Computed values

Calculations on MgLa2TiO6 (P21/c) with DFT-PBEsol yield a calculated smallest direct gap of 3.237 eV.
Calculations on CdGe2O7Sn (C2, monoclinic) (ε_biax = -1.6% in the (001) plane) with DFT (LDA) yield a hole mass (harmonic mean over directions) of 2.485 m_e, an energy relative to the unstrained cell of 3.056 meV/atom and a mean in-plane stress, positive in tension of -2.504 GPa.
Calculations on palladium (Pd) with EAM (force field) yield a volume of 14.7 Å³ per atom. As measured, Pd (Fm-3m) has a volume of 14.71 Å³/atom (diffraction).
Calculations on MnS2Zn (Cm, monoclinic) (ε_biax = -1.5% in the (010) plane) with PET-OMat-S (machine-learned potential) yield a volume of 20.8 Å³ per atom.